{"compound": "orthorhombic CZSiS", "method": "OFR2", "calculated least direct gap [eV]": 1.49, "experiment": "smallest direct gap = 3.32 eV (wurtz-stannite, 300 K)"}
{"compound": "brannerite-type magnesium metavanadate", "space_group": "C2/m, no. 12", "method": "HSE06", "remark": "it relaxed far from the starting structure", "calculated least direct gap [eV]": 4.47}
{"compound": "Ta2NiS5 (tantalum nickel sulfide)", "space_group": "Cmcm, no. 63", "system": "at the r2SCAN+rVV10 geometry", "method": "HISS", "calculated least direct gap [eV]": 0.65, "experiment": "optical gap = 0.27 eV (for direct transitions, at an unstated temperature, by infrared spectroscopy, on a single crystal)"}
{"compound": "B1 silver monobromide", "system": "structure relaxed at the r²SCAN level", "method": "DD-r²SCANH with spin-orbit coupling", "calculated least direct gap [eV]": 4.28, "experiment": "AgBr (phase not stated): smallest direct gap = 4.44 eV (4.2 K, exciton peak plus binding energy, optical absorption)"}
{"compound": "Fe3Al2Si3O12", "space_group": "Ia-3d", "method": "HSEsol", "calculated least direct gap [eV]": 3.69}
{"compound": "BaNiF4 (barium nickel tetrafluoride)", "space_group": "Cmc21, no. 36", "method": "r²SCAN0", "calculated least direct gap [eV]": 8.23}
{"compound": "LiFePO4", "space_group": "Pnma", "method": "HSE06+D3", "remark": "D3 may have made this false", "calculated least direct gap [eV]": 4.18}
{"compound": "RbCuZrSe3", "space_group": "Cmcm, no. 63", "method": "revPBE+D3", "calculated least direct gap [eV]": 0.19, "experiment": "band gap = 0.95 eV (diffuse reflectance)"}
{"compound": "rock-salt lithium fluoride", "method": "HSE06+D3", "calculated least direct gap [eV]": 12.08, "experiment": "band gap = 13.7 eV (rock salt, mostly low-temperature values)"}
{"compound": "IrAs3 (iridium triarsenide)", "space_group": "Im-3, no. 204", "method": "r²SCAN+rVV10, corrected for spin-orbit coupling", "calculated least direct gap [eV]": 0.46}
{"compound": "CsInCl3", "space_group": "I4/m, no. 87", "method": "r²SCAN+rVV10", "calculated least direct gap [eV]": 2.20, "experiment": "optical gap = 3.0 eV (charge-ordered distorted double perovskite, 300 K, optical absorbance)"}
{"compound": "Ba3P3O10Cl", "space_group": "Pca21, no. 29", "system": "structure relaxed at the r²SCAN level", "method": "HSE06 with spin-orbit coupling", "calculated least direct gap [eV]": 7.03}
{"compound": "K3Ta2AsS11", "space_group": "Cc, no. 9", "system": "structure relaxed at the r²SCAN level", "method": "HSE06 with spin-orbit coupling", "calculated least direct gap [eV]": 2.83, "experiment": "optical gap = 2.21 eV (powder, electronic absorption spectroscopy)"}
{"compound": "RbAuCl4 (rubidium tetrachloroaurate(III))", "space_group": "C2/c, no. 15", "method": "BEEF-vdW", "calculated least direct gap [eV]": 1.88}
{"compound": "KAg2SbS3", "space_group": "P-1, no. 2", "system": "structure relaxed at the r²SCAN level", "method": "G0W0@PBE", "calculated least direct gap [eV]": 2.66}
{"compound": "wurtzite gallium mononitride", "system": "structure relaxed at the r²SCAN level", "method": "G0W0@r²SCAN, plus r²SCAN's shift by spin-orbit coupling", "calculated least direct gap [eV]": 3.50, "experiment": "band gap = 3.4 eV (hexagonal)"}